Task: estimate the G0W0 from HSE06 result for carlinite (thallous sulfide) (cell and ions relaxed in r2SCAN+rVV10).
Answer: calculated direct band gap 1.76 eV
As measured, it has a band gap of 1.12 eV (anti-CdI2-type superstructure, optical absorption).

Q: What does revPBE give for vacancy-ordered double perovskite Rb2SnBr6 (Fm-3m)?
A: The ΔH$_{f}$ is -1.21 eV/atom.

Q: What does LDA give for Tl$_{3}$PS$_{4}$ (thallium tetrathiophosphate) (Pnma, #62)?
A: The ΔH$_{f}$ is -0.40 eV/atom.

Task: estimate the mBJ result for KNb3O8 (Cmcm) (on the r2SCAN structure).
Answer: calculated E$_{g}$ 3.49 eV
In experiments on it, the optical gap is 3.06 eV (solid-state synthesis, photocatalyst powder).

Q: What does r2SCANh give for ferberite (iron(II) tungstate) (P2/c, #13)?
A: The lattice parameter a is 4.715 Å, the lattice constant b is 5.699 Å, the lattice constant c is 4.950 Å and the angle between the a and c axes is 89.62 °.
Measurements on FeWO4 (P2/c) find a = 4.742, b = 5.716, c = 4.971 Å (single crystal, 300 K, single-crystal XRD, on the paper's own axes).

Q: What does vdW-DF-cx give for LiV$_{3}$O$_{8}$ (lithium trivanadate) (P2$_{1}$/m, #11)?
A: The average volume per atom is 11.3 Å3/atom.
Experiment gives it a volume of 11.48 Å³/atom (diffraction).

Task: estimate the r2SCAN+rVV10 result for tetragonal diiron boride.
Answer: magnetization M 1.54 μB per atom
When it is measured, the saturation moment per atom is 1.27 μB (CuAl2 type).

Task: estimate the vdW-DF3-opt2 result for BaFe$_{2}$Se$_{3}$ (Pnma, #62).
Answer: spin moment at the Fe site 2.23 μ_B
Measurements on it find an ordered moment of 2.8 μB (orthorhombic Pnma, powder, for Fe, neutron scattering).

Q: What does AM05 give for InBr$_{3}$ (indium(III) bromide) (C2/m, #12) (remark: it relaxed far from the starting structure)?
A: The average volume per atom is 52.2 Å3/atom.
Measurements on it find a volume of 30.33 Å³/atom (diffraction).

Task: estimate the optB86b-vdW result for zinc-blende InAs (F-43m).
Answer: longitudinal wave velocity v$_{l}$ 3.96 km/s, transverse acoustic velocity 2.14 km/s and Debye temperature 230 K
In the lab, InAs (F-43m) shows a longitudinal speed of sound of 4.2 km/s, a transverse speed of sound of 2.35 km/s and a Debye temperature of 262 K.

Task: estimate the r2SCANh result for hauerite (MnS2) (Pa-3).
Answer: bulk modulus B 68 GPa
When it is measured, the bulk modulus is 76 GPa (hauerite, powder, isothermal, static compression).

Task: estimate the revTPSS result for HfAu2 (I4/mmm).
Answer: magnetization M 0.00 μB per atom

Task: estimate the RPBE result for Be2C (Fm-3m).
Answer: lattice parameter a 4.359 Å
Measurements on it find a = 4.34 Å (CaF2 type).

Task: estimate the MS2 result for KAsSe$_{2}$ (Cc, #9).
Answer: average volume per atom 32.1 Å3/atom
As measured, KAsSe2 (P1) has a volume of 30.79 Å³/atom (diffraction).

Q: What does r²SCAN give for YInO$_{3}$ (yttrium indium oxide) (P6$_{3}$cm, #185) (cell and ions relaxed in r2SCAN+rVV10)?
A: The optical permittivity ε$_{opt}$ is 4.05.

Task: estimate the vdW-DF3-opt2 result for haydeeite (Cu$_{3}$Mg(OH)$_{6}$Cl$_{2}$).
Answer: average volume per atom 10.7 Å3/atom
In experiments on Cu3Mg(OH)6Cl2 (P-3m1), the volume is 10.88 Å³/atom (293 K, diffraction).